Computed values

## NaAlMo2O8 [P-3m1]
PET-MAD-S 1.6 (machine-learned potential) results
volume: 13.9 A^3/atom
experimental value: NaAlMo2O8 (C2/c): volume 14.07 Å³/atom (diffraction)

## MgB2GeN4 [I-42m], -1.2% uniaxial strain along [100]
GGA-PBEsol results
volume: 8.4 A^3/atom

## Sc2MoAl3 [R-3m]
AM05 results
calculated energy gap: 0.00 eV

## Cd4SnGeO8 [C2/m, No. 12], (010) plane strained biaxially by +1.5%
GGA-PBEsol results
energy difference ΔE with respect to the unstrained lattice: 3.620 meV/atom
mean in-plane stress (negative in compression): 2.927 GPa

## NbCr2C2N [Amm2, No. 38]
optPBE-vdW results
D(E) averaged from about 0.2 eV below to about 0.2 eV above EF: 0.320 states/eV per atom

## Rb3NbO4 [Imm2, No. 44]
GGA-PBEsol results
calculated energy gap: 3.05 eV

## CdHg4Zn3Te8 [R3m]
HSE results
calculated energy gap: 0.64 eV

## Ti2Rh [I4/mmm]
GGA-PBEsol results
θD from elastic constants: 473.4 K
experimental value: Ti2Rh (phase not stated): Debye temperature 478 K (calorimetric)

## Rb2KAlF6 [P-3m1, No. 164]
HSE results
remark: without LO-TO splitting
highest optical phonon frequency at Γ: 584 cm^-1

## In3GaN3Sb [R3m, No. 160]
HSE results
calculated energy gap: 0.00 eV

## Co2NbSi3 [P-4m2, No. 115]
GGA-PBEsol results
remark: without LO-TO splitting
highest optical phonon frequency at Γ: 383 cm^-1

## TiMo [I4/mmm, No. 139]
r²SCAN+SOC results
D(E) averaged from about 0.2 eV below to about 0.2 eV above EF: 1.269 states/eV per atom

## Cu2CdSiSTe2Se [Cm], +3.6% shear strain between [100] and [010]
r²SCAN results
wavenumber of the lowest-lying optical phonon at the Brillouin zone centre (negative if imaginary): 43.45 cm^-1

## LiSrTlCl6 [P312]
MACE-MPA-0 (machine-learned potential) results
heat of formation: -1.60 eV/atom

## Ca4P2ClI [R-3m, No. 166]
GGA-PBEsol results
θD from elastic constants: 307.0 K

## MgYCu4 [F-43m, No. 216]
r²SCAN results
remark: without LO-TO splitting
highest optical phonon frequency at Γ: 256 cm^-1

## BaAl2AuZn [I4mm, No. 107]
PET-MAD-S 1.6 (machine-learned potential) results
elastic stiffness coefficient c44: 43.21 GPa
Hill-averaged Poisson ratio: 0.272
longitudinal acoustic velocity (polycrystalline average): 3.896 km/s
transverse sound velocity vt of the polycrystalline aggregate: 2.180 km/s
θD from elastic constants: 255.8 K

## RuAuZnSn [F-43m, No. 216]
OFR2 results
volume: 16.1 A^3/atom

## Ba2LiO3 [Immm]
MACE-MPA-0 (machine-learned potential) results
volume: 17.6 A^3/atom

## In2TiF6 [C2/m], +4.5% shear strain between [001] and [010]
LDA results
remark: doubtful: the cells may differ in a second way, such as a distortion that only some of them made, so their differences needn't come from the stated change
shear stress: -0.165 GPa

## LaNiAl4Ge2 [R-3m, No. 166], (0001) plane strained biaxially by -1%
r²SCAN results
(0001) out-of-plane strain: 0.573 %

## Ni3Sn4 [C2/m, No. 12], 5 GPa
PET-OMat-S (machine-learned potential) results
remark: without LO-TO splitting
highest optical phonon frequency at Γ: 264 cm^-1

## Ba2LaTaO6 [R-3, No. 148]
r²SCAN results
remark: without LO-TO splitting
highest optical phonon frequency at Γ: 785 cm^-1

## Rb2NaAgTiS4 [C222, No. 21]
GGA-PBEsol results
directionally averaged hole effective mass (harmonic mean): 1.092 m_0
isotropic shear modulus μ (Hill approximation): 9.84 GPa
Hill-averaged Young's modulus: 25.54 GPa
Hill-averaged Poisson ratio: 0.298
longitudinal acoustic velocity (polycrystalline average): 3.269 km/s